Simulation summary

Crystal & Space group & Method & V/N [Å^3/atom] & lab value \\
\hline
Sr3CdIrO6 & R-3c & r2SCAN & 14 & - \\
BiAsSe$_{3}$ & No. 62 & HSE06+D3 & 25 & - \\
Fe$_{2}$La$_{7}$Li$_{2}$NaO$_{16}$ & No. 8 & r2SCAN & 13 & - \\
Hg$_{2}$GeSe$_{4}$ & No. 82 & r2SCAN+rVV10 & 26 & volume = 25.87 Å³/atom (150 K, diffraction) \\
stannite-type SnHgCu$_{2}$Te$_{4}$ & - & r2SCAN & 30 & - \\
Bi$_{2}$SrO$_{6}$ & No. 162 & r2SCAN & 16 & volume = 15.77 Å³/atom (diffraction) \\
La$_{3}$SiN$_{4}$F & No. 62 & r2SCAN & 15 & - \\
CoLu$_{2}$Ge$_{6}$ & No. 12 & r2SCAN & 18 & - \\
RhNi$_{3}$Y$_{2}$ & No. 166 & r2SCAN & 16 & - \\
chalcopyrite ZnSiAs$_{2}$ & - & r2SCAN+rVV10 & 21 & - \\
CdIrLu$_{4}$ & No. 216 & r2SCAN & 24 & - \\
ZrSe$_{5}$ & No. 63 & r2SCAN+D4 & 27 & - \\
GdTaSi & I4/mmm & r2SCAN & 21 & - \\
ordered AlSb$_{0.5}$P$_{0.5}$ & No. 122 & r2SCAN+rVV10 & 24 & - \\
Mn2Pd4AlSn & R-3m & r2SCAN & 15 & - \\
Ba$_{2}$SeO$_{5}$ & No. 62 & HSE06+D3 & 15 & - \\
Pd$_{2}$Y$_{3}$ & No. 148 & r2SCAN & 25 & - \\
CdO & Pm-3m & r2SCAN & 12 & CdO (Fm-3m): volume = 12.95 Å³/atom (diffraction) \\
Co$_{7}$Mn & No. 225 & r2SCAN & 11 & - \\
Al$_{2}$CuAgO$_{4}$ & No. 187 & r2SCAN & 10 & - \\
Sc$_{5}$La$_{3}$O$_{12}$ & No. 230 & HSE06 & 14 & - \\
Rh$_{3}$HfB & No. 221 & r2SCAN & 14 & - \\
Gd$_{4}$Te$_{7}$ & No. 111 & r2SCAN & 31 & - \\
TiSm$_{3}$Sb$_{5}$ & No. 193 & PBEsol & 25 & volume = 25.49 Å³/atom (295 K, diffraction) \\